First-principles data

1. AgTl5 in I4/mcm: TM DOS within ~0.4 eV of E_F 0.432 states/eV per atom
2. AuAg in P21/m, on the lattice of AuIn: r2SCAN DOS within ~0.2 eV of E_F 0.281 states/eV per atom
3. Sc5As4S in No. 139: PBEsol K_0 95 GPa
4. UO3 in No. 191: PBEsol frequency of the lowest Γ-point optical mode (negative values denote imaginary frequencies) -288.1 1/cm, absorption edge at α = 10 μm⁻¹ 1.740 eV, reflectivity at 589 nm 38.36 %, index of refraction at 589 nm 3.952, k at 589 nm 1.059, index of refraction at 193 nm 1.401
5. tetragonal SrSnO3, +3% (001) biaxial strain: PBEsol computed energy gap 1.34 eV; vs measured: unstrained SrSnO3 (Pnma): band gap = 4.1 eV
6. MgY2Ni4Si3 in No. 115: PET-OMat-S (machine-learned potential) Voigt–Reuss–Hill shear modulus 44.60 GPa, E_VRH 119.2 GPa, second-order elastic constant C11 182.2 GPa, second-order elastic constant C12 72.13 GPa, second-order elastic constant C13 106.0 GPa, second-order elastic constant C33 157.7 GPa
7. Lu2CN2O2 in No. 164: r2SCAN-L hole eff. mass (directional harmonic avg.) 2.188 m_e
8. Rh2PbAs in No. 26: MACE-MPA-0 (machine-learned potential) (remark: without LO-TO splitting) highest optical phonon frequency at Γ 247 1/cm
9. Pd4In3Sn2Sb in No. 156: PBEsol DOS within ~0.2 eV of E_F 0.341 states/eV per atom
10. Li2CdSiS2Te2 in No. 5, constrained to the Li2ZnSiS2Te2 lattice: PET-OMat-S (machine-learned potential) Voigt–Reuss–Hill shear modulus 14.53 GPa, E_VRH 39.22 GPa, ν_H 0.350, polycrystalline P-wave velocity 3.904 km s⁻¹, transverse sound velocity v_t of the polycrystalline aggregate 1.876 km s⁻¹, Debye temperature from elastic wave velocities 218.3 K
11. CuAl6 in No. 12: r2SCAN computed energy gap 0.00 eV
12. Ti4NbCo5 in P4/mmm, at 8 GPa: MACE-MPA-0 (machine-learned potential) volume per atom 12.9 Å³/atom
13. C14H10N4O4 in P-1, at 0.5 GPa: HSE06+D3 conduction-band effective mass 3.78 m_e
14. Co2Pt3Ni2 in No. 107, -1.2% axial strain in the [110] direction: SOGGA computed energy gap 0.00 eV
15. CrAg5P in No. 123: OFR2 (remark: not the ground state) DOS within ~0.2 eV of E_F 0.380 states/eV per atom, spin polarisation near the Fermi level 28.38 %, largest local magnetic moment (spin contribution) 3.980 Bohr magnetons
16. MgCd2Hg2Se5 in No. 44: r2SCAN volume per atom 28.6 Å³/atom